DFT results

formula; space group; case; theory; result; measured
B2 HfRu; Pm-3m; -; PBEsol; bulk modulus B 217 GPa; -
alpha-WC; -; -; PET-OMat-S (machine-learned potential); volume 11 Å3/atom; volume = 10.32 Å³/atom (diffraction)
L12 PdCu3; Pm-3m; +1.6% biaxial strain in the (001) plane; r²SCAN; "ρλ product along [001] 8.071 10⁻¹⁶ Ω m²; strain-induced change in total energy 2.755 meV per atom; average in-plane normal stress (+ tensile, − compressive) 2.065 GPa"; -
zinc-blende GaAs; F-43m; +2.25% shear strain between [110] and [001]; PBEsol; "average nearest-neighbor distance 2.453 Å; min. Ga–1NN distance 2.453 Å; longest Ga–neighbour distance in the first coordination sphere 2.475 Å"; -